| formula | symmetry | system | method | remark | result | lab value |
|---|---|---|---|---|---|---|
| UNi4In | No. 216 | - | r²SCAN | the magnetic order is undecided | magnetic moment 0.00 μB/atom | - |
| Ti5Te8(010) surface | No. 12 | - | r²SCAN | - | work function 4.60 eV | - |
| KSn(SO4)F | No. 2 | - | HSE | - | theoretical least direct gap 5.00 eV; theoretical band gap with spin-orbit coupling 4.77 eV | - |
| Mo24AgSi7 | No. 204 | - | r²SCAN | - | volume 14.7 Å³/atom | - |
| GdCo3B2 | No. 191 | - | r²SCAN | - | formation energy -0.37 eV/atom | - |
| AuScO2 | No. 194 | - | r²SCAN+U+rVV10 | - | volume 13.6 Å³/atom | - |
| silver orthosilicate | No. 86 | - | HSE | - | volume 15.2 Å³/atom | volume = 14.75 Å³/atom (diffraction) |
| Mg2Cu(111) surface | No. 70 | - | r²SCAN | - | work function 3.59 eV | - |
| Er2Pd3Al9 | No. 63 | hydrogen in an interstitial position | r²SCAN | 4f moments left out | binding energy of one added H atom -0.42 eV; volume that one added H atom takes up 2.4 Å³; change of the cell's net moment with one H atom added 0.00 μB | - |
| Al2Te4O11(10-2) surface | No. 14 | atoms: as cut | r²SCAN+rVV10 | - | semilocal ionisation energy 6.91 eV; semilocal electron affinity 3.74 eV | - |
| CsRbS | P4/nmm | - | r²SCAN+rVV10 | - | volume 37.3 Å³/atom | - |
| Mg4ZnSe5 | No. 4 | - | r²SCAN | - | formation energy -1.34 eV/atom | - |
| Rb2PbO2 | No. 2 | - | G0W0 from r²SCAN (with r²SCAN's spin-orbit coupling added) | - | theoretical least direct gap by G0W0 with spin-orbit coupling 3.47 eV; theoretical excess of the least direct gap over the band gap by G0W0 with spin-orbit coupling 0.00 eV | - |
| CaIr2Ga2 | No. 129 | - | r²SCAN | - | density 10.32 g/cm³; energy above competing phases -29 meV/atom; cohesive energy 5.05 eV/atom; states at Fermi level 0.32 per eV per atom | - |
| kesterite Ag2ZnSnTe4 | - | - | HSE | - | theoretical band gap 0.86 eV | - |
| ZnGa2Ge3Te2(201) surface | No. 5 | - | r²SCAN | - | ionization potential 5.03 eV | - |
| In2AlN3 | Cmc21 | (100) surface | r²SCAN+rVV10 | - | ionization potential 5.35 eV | - |
| MgAg6Al | No. 123 | - | r²SCAN | - | density 8.51 g/cm³; energy above competing phases 23 meV/atom; cohesive energy 2.89 eV/atom; states at Fermi level 0.26 per eV per atom | - |
| ZrCoCu | Imma | (013) surface | r²SCAN | - | surface energy 2.02 J/m2 | - |
| L12 triiron aluminide(111) surface | No. 221 | - | the study of adsorption in BEEF-vdW (on RPBE's structures) | - | spread of the adsorption energy of O over BEEF-vdW's ensemble 0.21 eV | - |
| Nb3Au | Pm-3n | (110) surface | r²SCAN+rVV10 | - | surface energy 2.83 J/m2 | - |
| MnCo2Ga8 | No. 123 | - | r²SCAN | - | formation energy -0.03 eV/atom | - |
| LiIn2I3 | No. 62 | - | r²SCAN | - | shear modulus 6 GPa; Young's modulus 16 GPa | - |
| HfSeS | No. 156 | - | DD-r²SCANH with spin-orbit coupling | - | excess of the least direct gap over the band gap by DD-r2SCANH 0.91 eV | - |
| BaInF5 | No. 14 | - | r²SCAN | - | density 5.07 g/cm³; energy above competing phases 21 meV/atom; cohesive energy 4.69 eV/atom | - |
| ZrRuH3 | No. 63 | - | r²SCAN+rVV10 | - | volume 8.7 Å³/atom | - |
| GaAlSb2 | No. 160 | - | HISS | - | theoretical band gap by HISS 1.26 eV; theoretical excess of the least direct gap over the band gap by HISS 0.00 eV | - |
| Ca16NiSi7O32 | No. 1 | - | r²SCAN | - | density 3.38 g/cm³; energy above competing phases 38 meV/atom; cohesive energy 6.05 eV/atom | - |
| Mg2Co5B4 | Pbam | (010) surface, slab: large | RPBE | - | adsorption energy of H by RPBE -0.49 eV; adsorption energy of S by RPBE -1.785 eV; adsorption energy of H less that of S by RPBE 1.30 eV | - |
| Na3Pd4H9 | No. 166 | - | r²SCAN | - | bulk modulus 89 GPa | - |
| Sr2TaN3 | C2/c | - | r²SCAN+rVV10 | - | volume 17.5 Å³/atom | volume = 17.68 Å³/atom (diffraction) |
| PdTe5 | No. 10 | - | r²SCAN+rVV10 | - | formation energy -0.14 eV/atom | - |